Simulation summary

We ran DFT (PBE) on ordered Ga0.75Al0.25P0.75As0.25 (space group Amm2) (+1.2% uniaxial deformation along [100]) and found that its V/N is 22 A^3/atom.
We ran rSCAN on VCl3 (space group R-3) and found that its maximum local spin moment is 1.765 μB.
When CdGeS2 (space group I4/mcm) (+1.2% biaxial strain in the (001) plane) is calculated with optB88-vdW, the theoretical electronic band gap is 0.0 eV.
We ran DFT (PBEsol) on Sr2In3As3 (space group P4mm) (lattice parameters set to Ca2In3As3 values) and found that its mean nearest-neighbor separation is 2.961 angstrom and its mean distance d_avg of the 12 nearest atoms from the Sr site is 3.223 angstrom.
We ran DFT (PBEsol) on wurtzite GaN and found that its crystallographic density D_x is 6.120 g/cm^3, its mean nearest-neighbor separation is 1.945 angstrom, its lattice parameter a is 3.182 angstrom, its unit cell dimension c is 5.184 angstrom and its mean distance d_avg of the 4 nearest atoms from the Ga site is 1.947 angstrom. In experiments on it, the density is 6.15 g/cm³ (wurtzite) and a = 3.189, c = 5.186 Å (wurtzite, 298 K).
When ordered Hg0.4Zn0.6Se0.2Te0.8 (space group Imm2) (-3% equibiaxial strain in (001)) is calculated with PET-OMat-S (machine-learned potential), the V/N is 30 A^3/atom.
We ran PET-OMat-S (machine-learned potential) on Fe (space group Fm-3m) and found that its V/N is 10 A^3/atom. When Fe (Im-3m) is measured, the volume is 11.64 Å³/atom (10 K, diffraction).
When La3YMn2O8 (space group P4mm) is calculated with r2SCAN meta-GGA, the maximum local spin moment is 4.330 μB.